We ran HSE06 on a nanosheet of CdSe and found that its E_vac − E_CBM is 4.4 eV. We ran GW (G₀W₀@PBE) on YSc2InN4 in P4mm (at 2.5 GPa) and found that its theoretical smallest valence-to-conduction band gap at the same k-point is 1.171 eV. When Pb4GeSe3Te2 in Cm (lattice fixed to that of Pb4SnSe3Te2) is calculated with r2SCAN, the CBM effective mass is 0.24 m_0. We ran PBEsol on Ag2MnGeSe4 in I-42m (remark: not the ground state) and found that its largest local magnetic moment (spin contribution) is 4.148 μB. When Si3C2Ge in I-4m2 is calculated with PBE, the lattice parameter along the a axis is 3.282 angstrom, the unit-cell edge length c is 14.91 angstrom, the density is 3.741 g/cm3 and the avg. NN distance rNN is 2.002 angstrom. When CdSnO2 in P4mm (at a pressure of 4 GPa) is calculated with rev-vdW-DF2, the lattice parameter along the a axis is 4.007 angstrom, the unit-cell edge length c is 15.20 angstrom, the density is 7.159 g/cm3, the avg. NN distance rNN is 2.232 angstrom and the average distance from the Cd site to its 4 nearest neighbors is 2.222 angstrom. When Ag in Fm-3m is calculated with r2SCAN, the average volume per atom is 17 Å^3/atom. As measured, it has a volume of 16.87 Å³/atom (diffraction). We ran PBE+U on Ni2TeSe2O8 in C2/c and found that its average volume per atom is 15 Å^3/atom. We ran PBE on Fe2Sm3Ge7 in Cmmm and found that its lattice parameter along the a axis is 4.255 angstrom, its lattice parameter b is 25.33 angstrom and its unit-cell edge length c is 4.276 angstrom. When Pb3As2O8 in C2 is calculated with r2SCAN, the average distance from the As site to its 4 nearest neighbors is 1.706 angstrom. We ran SevenNet-l3i5 (machine-learned potential) on Au5As in R32 (remark: without LO-TO splitting) and found that its maximum zone-center phonon frequency (no LO-TO splitting) is 104 1/cm. We ran PBE on Mo4Ti3ZrSi8 in C2 (-0.75% [100] uniaxial strain) and found that its density of states within about 0.4 eV of the Fermi energy is 0.602 states/eV per atom. When AlTlPAs in P3m1 is calculated with PBE, the wavenumber of the lowest-lying optical phonon at the Brillouin zone centre (negative if imaginary) is 52.93 1/cm. We ran optB88-vdW on ZnMgO2 in P3m1 and found that its wavenumber of the lowest-lying optical phonon at the Brillouin zone centre (negative if imaginary) is 147.2 1/cm. When Sr2AsF in P4/mmm is calculated with LDA (remark: without LO-TO splitting), the maximum zone-center phonon frequency (no LO-TO splitting) is 257 1/cm. We ran PBE on CuCo3WTa in R3m and found that its density of states within about 0.2 eV of the Fermi energy is 1.295 states/eV per atom. We ran LDA on FePdNi in Imm2 and found that its density of states within about 0.2 eV of the Fermi energy is 0.753 states/eV per atom, its ⟨vF⟩ is 3.639 10⁵ m/s, its spin polarisation in the vicinity of the Fermi level is -56.46 % and its largest local magnetic moment (spin contribution) is 2.822 μB. We ran PET-MAD-S 1.6 (machine-learned potential) on NbHf3C4 in Pm-3m (at a pressure of 8 GPa) and found that its average volume per atom is 12 Å^3/atom. When strontiofluorite (SrF2) (biaxial ε∥ = +1%, (001) plane) is calculated with PBE, the CBM effective mass is 0.52 m_0. We ran PBEsol on CeOTe in F-43m and found that its directionally averaged hole effective mass (harmonic mean) is 1.216 m_0. We ran MACE-MPA-0 (machine-learned potential) on Pt2Co3Fe5 in P4/mmm and found that its stiffness matrix element C44 is 119.7 GPa. We ran LDA on InAl5Sb6 in P31m (biaxial ε∥ = -2%, (0001) plane) and found that its E(ε) − E(0) is 9.120 meV per atom and its mean biaxial stress (tension positive) is -2.529 GPa. We ran PET-OMAD-S+D3(BJ) (machine-learned potential) on Al4GaAs5 in I-4 and found that its bulk elastic modulus is 72 GPa. We ran PBE on NbTaO5 in Pmc2_1 (+0.75% [010] uniaxial strain) (remark: doubtful) and found that its directionally averaged hole effective mass (harmonic mean) is 5.334 m_0. We ran rev-vdW-DF2 on WHfSe4 in P3m1 and found that its lattice parameter along the a axis is 3.544 angstrom, its unit-cell edge length c is 12.52 angstrom, its density is 8.271 g/cm3 and its avg. NN distance rNN is 2.613 angstrom. When wurtzite MgO in P63mc (-1.5% biaxial strain in the (11-20) plane) is calculated with MACE-MPA-0 (machine-learned potential), the average volume per atom is 12 Å^3/atom. As measured, unstrained MgO (Fm-3m) has a volume of 9.33 Å³/atom (298 K, diffraction). We ran PET-OMat-S (machine-learned potential) on Al3As3N8 in Pm and found that its Hill shear modulus is 73.48 GPa and its VRH Young's modulus is 183.7 GPa. When PbNbSr2O6 in P4/mmm is calculated with LDA, the density of states within about 0.2 eV of the Fermi energy is 0.085 states/eV per atom. We ran PBE on ZnBeO2 in P3m1 (-1% [1-100] uniaxial strain) and found that its E(ε) − E(0) is 0.356 meV per atom and its applied uniaxial stress (σ > 0 for tension) is -1.602 GPa. When FeCuCl4 in Cmmm is calculated with PBEsol, the density of states within about 0.2 eV of the Fermi energy is 0.689 states/eV per atom, the spin polarisation in the vicinity of the Fermi level is -7.04 % and the largest local magnetic moment (spin contribution) is 3.560 μB. We ran PBE on Ni2Co2Nb3Si5 in Pmm2 and found that its average volume per atom is 15 Å^3/atom. When rutile RuO2 is calculated with PBE, the lattice parameter along the a axis is 4.524 angstrom, the unit-cell edge length c is 3.122 angstrom, the density is 6.918 g/cm3 and the avg. NN distance rNN is 1.955 angstrom. In the lab, it shows a = 4.51, c = 3.11 Å (tetragonal) and a density of 7.06 g/cm³.